First-principles data

With RPA@r2SCAN, we obtain for Mo2IrRh (#123) a formation energy per atom of -0.26 eV per atom.
With optPBE-vdW, we obtain for In6NP4As (#156) (pressure: 0.5 GPa) (remark: without LO-TO splitting) a highest optical phonon frequency at Γ of 464 cm^-1.
With PBEsol, we obtain for Zr2AgCd (#123) a minimum optical phonon frequency ω_min at the Γ point (imaginary modes negative) of 93.38 cm^-1.
Calculations on TiRuRhGe (#216) (fixed MnRuRhGe cell) with vdW-DF2 yield a minimum optical phonon frequency ω_min at the Γ point (imaginary modes negative) of 95.80 cm^-1.
Calculations on HfAuCu (#129) with TM yield a formation energy per atom of -0.30 eV per atom.
Calculations on WVC (P-3m1) with HSE06 yield a calculated electronic band gap of 0.00 eV.
Calculations on GaAu2Cu9 (#164) with r2SCAN yield a minimum optical phonon frequency ω_min at the Γ point (imaginary modes negative) of 65.57 cm^-1.
With r2SCANh, we obtain for wurtzite AlN (P63mc) (+2.25% shear strain between [0001] and [1-100]) a calculated lowest direct band-gap energy E_dir of 5.685 eV, an elastic strain energy of 2.068 meV atom⁻¹ and a σ_shear of 2.855 GPa. In experiments on unstrained AlN (wurtzite, P63mc), the band gap is 6.2 eV (300 K, direct).
With HSE06, we obtain for Cs2RbTlF4 (#10) an average volume per atom of 25.3 A^3/atom.
With PBEsol, we obtain for BaCu2Bi2 (#129) a minimum optical phonon frequency ω_min at the Γ point (imaginary modes negative) of -26.10 cm^-1.
Calculations on TiNi2Al (#123) with PBEsol yield a density of states N(E) averaged over approximately EF ± 0.2 eV of 0.866 states/eV per atom, an average band velocity magnitude at EF of 3.120 10⁵ m/s, a polarization-averaged intraband plasma energy of 4.747 eV, an intraband plasma frequency ωp (E ∥ ab) of 4.624 eV, an intraband plasma energy for polarisation parallel to the c axis of 4.983 eV and an orientation-averaged ρλ product of 8.506 10⁻¹⁶ Ω m².
With SOGGA, we obtain for CuSc2CrO6 (#12) a magnetic moment per atom of 0.11 μB per atom.
Calculations on HfMoSi (#189) with PET-OMAD-S (machine-learned potential) yield an elastic stiffness coefficient c44 of 110.2 GPa, a ν (Hill average) of 0.282, a polycrystalline longitudinal sound velocity of 5.384 km/s, a transverse elastic wave velocity in the polycrystal of 2.968 km/s and a Debye characteristic temperature from elastic data of 389.7 K.
With r2SCAN+rVV10, we obtain for BaZrN2 (I-42d) (remark: doubtful) a CBM effective mass of 0.87 mₑ.
Calculations on FrBr2 (#12) with r2SCAN yield a hole effective mass (harmonic mean over directions) of 1.018 mₑ.
Calculations on Al2Ga3BP6 (#25) with vdW-DF2 yield a formation energy per atom of -0.44 eV per atom.
Calculations on ordered GaP0.75Sb0.25 (#160) with r2SCAN (remark: without LO-TO splitting) yield a highest optical phonon frequency at Γ of 375 cm^-1.
Calculations on chalcopyrite ZnGeAs2 (I-42d) (+3.6% biaxial strain in the (110) plane) with r2SCAN+D3(BJ) yield an average volume per atom of 23.4 A^3/atom. In experiments on unstrained ZnGeAs2 (I-42d), the volume is 22.40 Å³/atom (diffraction).
With PBEsol, we obtain for In4BP4Bi (#44) a formation energy per atom of 0.10 eV per atom.
With WC, we obtain for InAl4As3P2 (#44) a hole effective mass (harmonic mean over directions) of 0.271 mₑ.
With PBEsol, we obtain for TaRu2 (P-6m2) a minimum optical phonon frequency ω_min at the Γ point (imaginary modes negative) of 21.35 cm^-1, a basal-plane ρe-ph at room temperature of 25.11 micro-ohm cm, an e-ph resistivity at room temperature (I ∥ c) of 66.28 micro-ohm cm, a λe-ph of 0.940 and an electron mean free path λ (300 K) of 3.026 nm.
With HSE06, we obtain for Ta4P4Te3Se (#5) a density of states N(E) averaged over approximately EF ± 0.4 eV of 0.308 states/eV per atom and an alloy formation enthalpy from the Immm parent compounds TaPSe and TaPTe of 19.01 meV atom⁻¹.
Calculations on CaMg2Se3 (Immm) with PET-MAD-S 1.6 (machine-learned potential) yield an average volume per atom of 22.5 A^3/atom.
With WC, we obtain for LaIr (R-3m) (remark: doubtful) an average band velocity magnitude at EF of 2.330 10⁵ m/s.